PET-OMat-S (machine-learned potential) predicts that CdCu₃O₄ (space group P3m1) has a shear modulus (Hill average) of 12.28 GPa, a Young's modulus (Hill average) of 35.58 GPa, an elastic constant C11 of 133.0 GPa, an elastic constant C12 of 101.7 GPa, an elastic constant C13 of 99.64 GPa and an elastic constant C33 of 190.8 GPa. PBE+D3(BJ) predicts that SnReS₄ (space group P6̄m2) has a volume of 19.6 Å³/atom. GGA-PBEsol predicts that a two-dimensional structure of SnSSe (remark: without LO-TO splitting) has a highest zone-center phonon of 341 cm-1. HSE06+D3(BJ) gives Al₂NP (space group P3m1) (+1.5% biaxial (0001) strain at constant perpendicular cell length) a theoretical smallest direct gap of 0.279 eV. r²SCAN+D3(BJ) predicts that GaBNAs (space group P6̄m2) has an electron effective mass of 0.20 m_e. PW91 predicts that HfOs (space group Pm3̄m) has a density of states within about 0.2 eV of the Fermi level of 0.141 states/eV per atom. GGA-PBE predicts that BaSrZr2O6 (space group Imm2) (remark: without LO-TO splitting) has a highest zone-center phonon of 761 cm-1. PET-OMAD-S (machine-learned potential) predicts that cubic barium stannate (biaxial ε_∥ = -2.4%, (110) plane) (remark: without LO-TO splitting) has a highest zone-center phonon of 705 cm-1. When BaSnO3 (cubic perovskite, Pm-3m) is measured, the highest zone-centre phonon is 723 cm⁻¹ (single crystal, LO3 mode, flux-grown, far-IR spectroscopy). MACE-MPA-0 (machine-learned potential) gives a sheet of SnS2 (remark: without LO-TO splitting) a highest zone-center phonon of 319 cm-1. PET-MAD-S 1.6 (machine-learned potential) gives Cs₂LiInI₆ (space group P4/mmm) a bulk modulus of 13 GPa. DFT-LDA predicts that AgInS₂ (silver indium sulfide) (space group R3̄m) (remark: doubtful) has a density of states within about 0.2 eV of the Fermi level of 0.199 states/eV per atom and a mean Fermi velocity of 3.836 10⁵ m/s. GGA-PBEsol predicts that Mg₄HfSiO₈ (space group F4̄3m) has an electron effective mass of 0.38 m_e. PET-OMat-S (machine-learned potential) gives Pd₂GeSi (space group Pmn2₁) a formation energy of -0.48 eV/atom. PET-OMat-S (machine-learned potential) gives PbCdSSe (space group Pmm2) a formation energy of -0.47 eV/atom. GGA-PBE gives Tb₉Mo₄Fe (space group P6₃/mmc) a volume of 24.1 Å³/atom. PET-OMAD-S (machine-learned potential) predicts that sphalerite zinc telluride (under uniaxial strain of -1.6% in the [001] direction) has a volume of 27.9 Å³/atom. Experiment gives unstrained ZnTe (F-43m) a volume of 28.22 Å³/atom (diffraction).